DFT results

| Formula | Symmetry | System | Method | Result | lab value |
|---|---|---|---|---|---|
| Rh7W | Fm-3m, cubic | - | WC | average DOS within approximately ±0.4 eV of the Fermi level 1.078 states/eV per atom | - |
| MgZn3S4 | Pmm2 | Li substituting for Mg, 1 in 4 | OFR2 | computed largest spacing between adjacent energy levels near the Fermi level 2.547 eV; computed highest occupied to lowest unoccupied eigenvalue gap 0.000 eV | Zn0.75Mg0.25S (alloy, P63mc): band gap 3.95 eV (film, 300 K, optical transmission) |